Simulation summary

As measured, NiTiO3 (R-3) has a saturation moment per atom of 0.446 μB (in a saturating field, 1.5 K, pulsed-field magnetisation). GGA-PBEsol gives ilmenite-type nickel(II) titanate a net magnetic moment of 0.40 μB/atom.

In the lab, unstrained SiO2 (P3221) shows a volume of 12.54 Å³/atom (diffraction). non-SCC DFTB (tight binding) predicts that quartz (silicon dioxide) (P3121) (-2% (0001) biaxial strain) has a volume of 11.8 Å³/atom.

GGA-PBEsol gives cubic SrHfO3 (Pm-3m) a mean electron effective mass of 0.47 m_e.

GGA-PBE gives LaBiGa2O6 (P4/mmm) (at 6 GPa) (remark: doubtful) a hole mass (harmonic mean over directions) of 1.279 m_e.

MACE-MPA-0 (machine-learned potential) gives Sr2HfTiO6 (I4/m) a lowest optical phonon at the zone centre (negative if imaginary) of -39.68 cm⁻¹.

GGA-PBE gives CsTiBr3 (P63/mmc) (ε_[1-100] = +1%, uniaxial) a density of states within about 0.2 eV of the Fermi level of 0.745 states/eV per atom, a spin polarisation near the Fermi level of 82.81 %, a largest spin moment on one atom of 1.152 μB, an energy relative to the unstrained cell of 0.052 meV/atom and a uniaxial stress, positive in tension of 0.154 GPa.

r²SCAN gives Al2SiGeO7 (Cm) (remark: doubtful) a hole mass (harmonic mean over directions) of 1.894 m_e.

GGA-PBEsol predicts that GeSb2SeTe3 (R3m) (ε_[0001] = +2.4%, uniaxial) has a volume of 28.0 Å³/atom.